Simulation summary

At the HSE06 level, Rb$_{2}$Cd$_{2}$PAs (P3m1, #156) shows a calculated lowest direct band-gap energy E$_{dir}$ of 0.330 eV.
Measurements on unstrained InSb (F-43m) find a volume of 33.85 Å³/atom (diffraction). According to HSE06, InSb (Pmna) (+1.5% uniaxial strain along [001]) has an atomic volume of 28.3 Å^3/atom.
At the PET-OMat-S (machine-learned potential) level, Ba$_{2}$InSbP (P2$_{1}$/m, #11) (remark: without LO-TO splitting) shows a maximum zone-center phonon frequency (no LO-TO splitting) of 293 1/cm.
According to PBEsol+SOC, NpSi$_{3}$ (P4/mmm, #123) has an electronic density of states near the Fermi level (within about 0.4 eV) of 0.986 states/eV per atom, a largest single-site spin moment (m$_{max}$) of 1.283 μB and a maximum absolute m$_{orb}$ over all atomic sites of 1.074 μB.
According to DD-RSH-CAM, CTe$_{2}$ (Pbcn, #60) has a calculated lowest direct band-gap energy E$_{dir}$ of 1.702 eV.
At the PET-OMat-S (machine-learned potential) level, Na3Ba3Sb2Bi (P-62m) (at 3 GPa) shows an atomic volume of 33.2 Å^3/atom.
According to HSE03, Pd$_{3}$Mn$_{7}$ (C2/m, #12) (using the Pd$_{3}$Ni$_{7}$ cell parameters) has a calculated band gap of 0.00 eV.
According to PET-MAD-S 1.6 (machine-learned potential), Li$_{4}$SiGeS$_{6}$ (Cm, #8) (biaxial ε$_{∥}$ = +1.5%, (001) plane) has an atomic volume of 20.2 Å^3/atom.
At the OFR2 level, Sr2Pd4ZnSi3 (P-4m2) shows an atomic volume of 18.5 Å^3/atom.
According to PET-OMat-S (machine-learned potential), SnY4S7 (P-3m1) (remark: doubtful: it includes the strain energy of another functional's geometry) has a formation enthalpy of -1.75 eV atom⁻¹.
When InSe (rhombohedral, R3m) is measured, the smallest direct gap is 1.35 eV. According to HSE06+D3, InSe (C2/m, #12) (remark: doubtful: the k-points may have missed a band edge, or a crossing of bands) has a calculated lowest direct band-gap energy E$_{dir}$ of 2.204 eV.
At the WC level, CoCuAl$_{2}$ (I4/mmm, #139) (uniaxial [110] strain of +2%) shows an electronic density of states near the Fermi level (within about 0.2 eV) of 0.483 states/eV per atom.
At the LDA level, Mn$_{2}$Ni$_{3}$Ge (P6$_{3}$/mmc, #194) shows a magnetic moment per atom of 1.36 μB/atom.
According to SevenNet-l3i5 (machine-learned potential), Co$_{2}$Pt$_{2}$Ni$_{3}$ (Cm, #8) has an incompressibility of 230 GPa.
At the HSE06@PBE level, orthorhombic KCNS shows a calculated band gap of 5.14 eV.
At the r2SCAN level, GdAgOSe (P4/nmm, #129) (biaxial ε$_{∥}$ = +3%, (001) plane) shows a calculated band gap of 1.28 eV.
At the PET-OMat-S (machine-learned potential) level, ScAgV$_{2}$O$_{7}$ (C2, #5) shows an atomic volume of 14.3 Å^3/atom.
At the GLLB-SC level, Si$_{3}$GeC$_{2}$ (Cmc2$_{1}$, #36) (uniaxial [100] strain of -0.5%) shows a directional harmonic mean hole mass ⟨1/m$_{h}$*⟩⁻¹ of 0.553 mₑ.
According to HSE06, FeIn5 (I4/mcm) has a formation enthalpy of 0.08 eV atom⁻¹.
According to r2SCAN, Mn$_{6}$ZnSn (P$\bar{6}$m2, #187) (remark: not the ground state) has a magnetic moment per atom of 1.56 μB/atom.
In experiments on ZrSi2 (Cmcm), a = 3.698, b = 14.761, c = 3.665 Å (X-ray powder diffraction, on the paper's own axes). In experiments on unstrained ZrSi2 (orthorhombic, Cmcm), the density is 4.87 g/cm³. According to r2SCAN, C49 ZrSi$_{2}$ (uniaxial [100] strain of +0.75%) has a unit-cell edge length a of 3.716 Å, a b-axis length of 14.84 Å, a lattice constant c of 3.659 Å, a D$_{calc}$ of 4.853 g cm⁻³, an average nearest-neighbor distance of 2.575 Å and a smallest first-neighbour distance of zirconium of 2.728 Å.
According to r2SCAN+SOC, Na$_{2}$TcFCl$_{5}$ (I4mm, #107) has an electronic density of states near the Fermi level (within about 0.2 eV) of 0.909 states/eV per atom.
According to r2SCAN, Ta$_{4}$NbV$_{3}$Fe$_{4}$ (P2/m, #10) has an atomic volume of 14.1 Å^3/atom.
At the PBEsol level, YCuSTe (P21/c) (+2.25% shear strain between [010] and [100]) shows a conduction-band effective mass of 0.32 mₑ.